Calculations on FeGaRhZr (F4̄3m) (+1.5% biaxial strain in the (001) plane, other dimensions held) with MACE-MPA-0 (machine-learned potential) (remark: without LO-TO splitting) yield an ω_max(Γ) of 186 1/cm.
Calculations on LaRbS₂ (R3m) with PBEsol yield a calculated band gap Eg of 2.68 eV. When LaRbS2 (R-3m) is measured, the band gap is 3.84 eV (doped, band edge in photoluminescence excitation).
With MACE-MPA-0 (machine-learned potential), we obtain for NbIrRhPt (Pmmm) a ΔHf of -0.59 eV per atom.
Calculations on ordered CsCd₀.₅Hg₀.₅Sb (P6̄m2) with r²SCAN yield a lowest optical-branch frequency at the BZ center (negative for an imaginary mode) of 29.01 1/cm.